First-principles data

[revTPSS] Ti3Pt (space group Pm-3n), +4.5% shear strain between [001] and [110]: calculated bandgap energy = 0.0 eV; vs lab value: unstrained Ti3Pt (Pm-3n): band gap 0 eV (a metal, no gap)
[DD-r2SCANH] MgZnO2 (space group P4/mmm), at 15 GPa: calculated bandgap energy = 5.1 eV; vs lab value: MgZnO2 (alloy, P63mc): band gap 4.5 eV (film)
[r2SCAN+rVV10] Rb2Ag2TiSe4 (space group C222, #21): calculated bandgap energy = 1.6 eV
[r2SCAN meta-GGA] Zr3MoSi2 (space group Cmmm): calculated bandgap energy = 0.0 eV
[DFT-LDA] ScPdNiGa (space group F-43m), on the lattice of TiPdNiGa: calculated bandgap energy = 0.0 eV
[r2SCAN meta-GGA] LiBeSb (space group P4/nmm, #129): calculated bandgap energy = 0.0 eV
[PBEsol+DMFT] L12 FePd3 (space group Pm-3m): calculated bandgap energy = 0.0 eV; vs lab value: band gap 0 eV (a metal, no gap)
[DFT (PBEsol)] Ag2HgSiO4 (space group Pmn21): calculated bandgap energy = 0.0 eV
[DFT (PBEsol)] α-Sn (space group Fd-3m, #227), uniaxial strain ε = -3% along [110]: calculated bandgap energy = 0.0 eV; vs lab value: unstrained Sn (Fd-3m): band gap 0 eV (at an unstated temperature)
[r2SCAN meta-GGA] Li2YScSeS3 (space group Pm, #6): calculated bandgap energy = 2.0 eV
[r2SCAN0+SOC] Ca3BSbO3 (space group P63/mmc, #194): calculated bandgap energy = 3.6 eV
[HSE06 hybrid DFT] BaSiF6 (space group R-3m, #166): calculated bandgap energy = 10.0 eV
[r2SCAN meta-GGA] FeRhSi2 (space group P4/mmm, #123), lattice fixed to that of FeCoSi2: calculated bandgap energy = 0.0 eV
[r2SCAN+D3(BJ)] TaSnSSe3 (space group P3m1, #156), sheared by +1.5% between the [11-20] and [1-100] axes: calculated bandgap energy = 0.0 eV
[DD-r2SCANH] PdO2 (space group P-3m1, #164): calculated bandgap energy = 1.9 eV
[DD-r2SCANH] Hf3N4 (space group R-3m, #166): calculated bandgap energy = 2.0 eV; vs lab value: Hf3N4 (I-43d): band gap 1.8 eV (at an unstated temperature, by x-ray absorption and emission)
[HSE06 hybrid DFT] Cu2Ga2Ge (space group P-3m1), on the lattice of Rh2Ga2Ge: calculated bandgap energy = 0.0 eV
[HSE06 hybrid DFT] Li3BrI2 (space group I4/mmm, #139): calculated bandgap energy = 5.3 eV
[DFT (PBEsol)] Zn4SnGeO8 (space group C2/m): calculated bandgap energy = 0.5 eV
[DFT (PBEsol)] AgZnAsO4 (space group I-4) (remark: doubtful: two programs disagree under PBEsol): calculated bandgap energy = 0.8 eV
[r2SCAN meta-GGA] Ba2BiTaO6 (space group R-3, #148), external pressure of 10 GPa: calculated bandgap energy = 2.7 eV; vs lab value: Ba2BiTaO6 (R-3): band gap 3.2 eV (film, 40 nm, optical absorption)
[DFT-LDA] Zr2S2SeTe (space group P3m1, #156), lattice fixed to that of Pt2S2SeTe (remark: doubtful: it relaxed to a cell whose proportions differ from the given one's by over 8%): calculated bandgap energy = 0.0 eV
[DFT (PBEsol)] Au3PtGa4 (space group P4/mmm): calculated bandgap energy = 0.0 eV
[OFR2] BaCa2MgO (space group P4/mmm, #123): calculated bandgap energy = 0.0 eV